First-principles data

formula; space group; system; theory; remark; result; lab value
SrAu₄ZnIn; No. 119; -; PBEsol; -; bulk modulus 97 GPa; -
Ti₂Ge; No. 139; -; BEEF-vdW; -; energy of formation -0.45 eV per atom; -
In₅PAs₂Sb₂; No. 12; -; HSE06; -; density of states within about 0.2 eV of the Fermi level 0.376 states/eV per atom; -
AgGa₄AlTe₈; No. 111; -; SevenNet-l3i5+D3(BJ) (machine-learned potential); -; "shear modulus (Hill average) 18.20 GPa; Young's modulus (Hill average) 46.70 GPa; elastic constant C11 52.65 GPa; elastic constant C12 30.54 GPa; elastic constant C13 27.40 GPa; elastic constant C33 47.35 GPa"; -
Ta₂NbAsP₂; No. 38; uniaxial strain ε = -3% along [001]; PBEsol+DMFT; -; "largest lasting moment of a d shell in the paramagnet 0.000 μB; largest instantaneous moment of a d shell 1.714 μB; mass enhancement of the quasiparticles 1.031"; -
Hf₃In; No. 223; -; r2SCAN; -; bulk modulus 113 GPa; -
chalcopyrite copper indium sulfide; No. 122; -; r2SCAN; without LO-TO splitting; top optical phonon 319 cm⁻¹; highest zone-centre phonon 328 cm⁻¹ (infrared spectroscopy)
In2S; Cmcm; -1.5% biaxial strain in the (001) plane; r²SCAN+D4+SOC; -; "density of states within about 0.2 eV of the Fermi level 0.199 states/eV per atom; mean in-plane stress, positive in tension -2.251 GPa"; -
BaB₂SiS₆; No. 1; -; HSE06; -; energy of formation -0.99 eV per atom; -
Cd₂Mg₂S₃Se; No. 25; under an applied pressure of 3 GPa; r2SCAN; without LO-TO splitting; top optical phonon 389 cm⁻¹; -
Ca6Ni3Pd2Rh; Immm; -; PBEsol; -; energy of formation -0.19 eV per atom; -
CaNb₂O₆ (calcium metaniobate); No. 12; fixed SrNb₂O₆ cell; DD-PBE0+SOC; -; calculated smallest direct gap 6.128 eV; -